Computed values

compound, symmetry, case, functional, remark, calculated E_gap [eV], experimental value
tetragonal Sc4SiGeO10, I-4m2, +4.5% shear strain between [110] and [001], MGGAC, -, 3.65, -
gamma-SeO2, -, -2% biaxial strain in the (001) plane, HSEsol, -, 5.14, -
cation-ordered rock-salt Li3NbO4, -, -, hybrid DFT (HSE06), -, 5.65, -
monoclinic UCu2P2O10, C2/m, +2% biaxial strain in the (010) plane, HSE03, -, 3.51, -
monoclinic C2H6Mg, P2_1/c, -, DFT (LDA), -, 2.45, -
rhombohedral SnGeSeTe, R3m, -2% biaxial strain in the (10-10) plane, hybrid DFT (HSE06), -, 0.30, -
monoclinic C12H12O4, C2/m, at 3 GPa, HSE06+D3(BJ), -, 5.88, -
tetragonal MgCd2Hg2Se5, I-4m2, "+1.6% biaxial strain in the (001) plane, other dimensions held", revM11, "doubtful: the k-mesh, or the interpolation on it, may be too coarse", 6.02, -
monoclinic C7H7NO2Se4, P2_1/c, -, rVV10, -, 1.15, -
tetragonal K2NaLaF6, I4/m, -0.75% biaxial strain in the (001) plane, M05, -, 9.16, -
monoclinic Lu2Si2O7, C2/m, at 1.5 GPa, DFT (r2SCAN), -, 5.34, "Lu2Si2O7 (C2/m) at ambient pressure: optical gap 7.15 eV (10 K, exciton peak in synchrotron VUV luminescence excitation)"
trigonal Sn2Se3Te, P3m1, -, hybrid DFT (HSE06), -, 0.00, -
trigonal NbMo3CN3, P3m1, -, AM05, -, 0.00, -
hexagonal CrSi2, -, +2% uniaxial strain along [11-20], r²SCAN50, -, 3.93, unstrained CrSi2 (P6222): band gap 0.3 eV (approximate)
orthorhombic K2TlPO4, Imm2, -1.5% biaxial strain in the (001) plane, r²SCAN+D3(BJ), -, 4.16, -
tetragonal MnPt7, I4/mmm, +1.5% uniaxial strain along [110], DFT-PBEsol, -, 0.00, -
tetragonal CoFe3Ni4, P4/mmm, +1.5% shear strain between [100] and [001], SOGGA, -, 0.00, -
rhombohedral COTe, R3m, +2% uniaxial strain along [11-20], optB88-vdW, -, 2.57, -
LaY3Zn3Ga, R3m, R3m order with 25% unlike pairs, hybrid DFT (HSE06), -, 0.00, -
BaPrAlO4, Cmcm, -, DFT-PBEsol, -, 0.00, -
AuAg, R-3m, -, HSEsol, -, 0.00, -
hexagonal Mg4Pt2GaSn, P-6m2, +1% uniaxial strain along [1-100], r²SCAN-L, -, 0.00, -
rhombohedral NaIn4I5, R-3m, "+3.6% biaxial strain in the (0001) plane, other dimensions held", hybrid DFT (HSE06), -, 2.31, -
rock-salt YN, Fm-3m, "+1.5% uniaxial strain along [001], other dimensions held", DD-RSH-CAM, -, 1.12, unstrained YN (Fm-3m): band gap 1.5 eV
rutile TiO2, P4_2/mnm, -, DFT (r2SCAN), -, 2.22, band gap 3.0 eV (rutile)
monoclinic Mg2GeSiO6, Cc, +2.4% uniaxial strain along [001], PBE0@PBE, -, 6.04, -
cubic Hf3Pb, Pm-3m, -, DFT-PBEsol, -, 0.00, -
cubic ZrRuMnAl, F-43m, +1.6% uniaxial strain along [001], DFT-PBEsol, -, 0.00, -
BeHg3Se3Te, Amm2, -, DFT (LDA), -, 0.00, -
Sr3Y2Cu2O5Se2, I4/mmm, on the lattice of Sr3Sc2Cu2O5Se2, hybrid DFT (HSE06), -, 2.44, -
C4H5N3Se, P-1, -, HSE03+SOC, -, 4.28, -
Au3PSe4, Pmn21, -, hybrid DFT (HSE06), -, 1.15, -